Simulation summary

Calculations on PbGaNbO6 (P312) with r²SCAN+rVV10 yield a magnetic moment of 0.00 μB per atom. With r2SCAN, we obtain for Na2MoO4 (Fd-3m) a V/N of 13.3 Å^3/atom. Measurements on it find a volume of 13.50 Å³/atom (298 K, diffraction). Calculations on Ba2ZrSnO6 (Fm-3m) (element: O, temperature: 1200, vacancies: 2) with PET-MAD, by classical dynamics (remark: an upper limit) yield a log₁₀ D*(O) (value or upper bound, 1200 K, 2% O vacancies, uMLIP MD) of -7.83 cm²/s and a log₁₀ O-ion conductivity (or upper bound) at 1200 K with 2% O vacancies from MD with a universal interatomic potential of -2.40 S/cm. With r2SCAN, we obtain for wolframite-type ScTaO4 a magnetic moment of 0.00 μB per atom. With r2SCAN, we obtain for Ni4GeSi (Pmn21) a V/N of 11.1 Å^3/atom. Calculations on B2 LiMg with PBE yield a calculated bandgap of 0.00 eV. With r2SCAN, we obtain for YbRhIn2 (Cmcm) a V/N of 21.7 Å^3/atom. Calculations on the Sc3Si5 contact to 2.5 × 10²⁰ cm⁻³ doped Si with 3/3 monolayer of Ge in atomic plane 1 with our DFT code (LDA) yield a Schottky barrier to the conduction band of -0.0741 eV, an ideal work of separation of 2.87 J m⁻², a Fermi-level penetration into the slab's own bands of 0.074 eV and a decimal logarithm of the specific contact resistivity ρc on the p-doped semiconductor of -8.30 Ω cm². Calculations on SrMgGe (Pnma) with r2SCAN yield a mass per unit volume of 3.96 g/cc, an energy relative to the most stable decomposition products of 11 meV/atom and an energy of cohesion of 3.09 eV per atom. Calculations on AgNiF4 (Cmmm) with r2SCAN yield a ΔHf of -1.75 eV per atom. Calculations on Ca3Mg2Sb2Te2 (C2/c) with r2SCAN yield a ΔHf of -1.22 eV per atom. With r2SCAN, we obtain for SmNi2B2 (C2/c) a V/N of 12.4 Å^3/atom. Calculations on the (0001) surface plane of CsThAu4 (P6/mmm) with r2SCAN yield an E_surf of 0.36 J m⁻². Calculations on Hf2Pb (P4/nmm) with r²SCAN+rVV10 yield a ΔHf of 0.03 eV per atom. Calculations on Ag2ZnBr4 (Fd-3m) with r²SCAN+rVV10 yield a ΔHf of -0.66 eV per atom. With our DFT code (r²SCAN), we obtain for Si-doped BAs (10^18 cm⁻³) grown at 900 °C with an anion share of 0.7 a log10 hole carrier concentration (cm-3) of 17.86, an acceptor ionization energy EA of 0.0453 eV and a dopant supersaturation of -0.464 eV. Calculations on K2ZrO3 (C2/m) with a hybrid's calculation of manganese's light (HSE06 ΔSCF on r²SCAN+U's structure, scaled to measurement) yield a photon energy of the ²E_g → ⁴A_2g line of tetravalent manganese of 1.95 eV. Calculations on vacancy-ordered double perovskite Cs2PtBr6 (Fm-3m) with r²SCAN+rVV10 yield a ΔHf of -1.24 eV per atom. Calculations on four-coordinate Cl with Sn and Sc neighbors in Y2O3 (Δμ(O) = −4 eV) with VASP (PBEsol, Makov-Payne) yield an E_rel (first electron) of 1.13 eV, an optical depth of the first trapped electron of 2.54 eV and an effective correlation energy U_eff of -0.390 eV. With r²SCAN+rVV10, we obtain for ThAu2 (P6/mmm) a ΔHf of -0.76 eV per atom. Calculations on SmSc(BO3)2 (R-3) with r2SCAN yield an elongation of the equilibrium crystal shape of 1, a flatness of the equilibrium crystal shape of 1.09, a surface area fraction of the dominant form on the equilibrium crystal shape of 54 %, an average surface energy γ_avg of the Wulff particle of 0.89 J m⁻², an E_f of a 5 nm nanoparticle of -3.203 eV per atom and an equilibrium morphology sphericity of 0.90. Calculations on the (111) surface of rock-salt InSe (Fm-3m) (another cut) with PBE yield an E_surf of 0.12 J m⁻². With r²SCAN+rVV10, we obtain for NiSn17Se36 (P-3m1) a magnetic moment of 0.00 μB per atom. With our DFT code (PBE), we obtain for Cu Σ5(310) with B and Mg a specific grain-boundary energy of -0.548 J m⁻², a solute segregation energy of -0.934 eV per solute and an expansion normal to the grain boundary of 1.23 Å.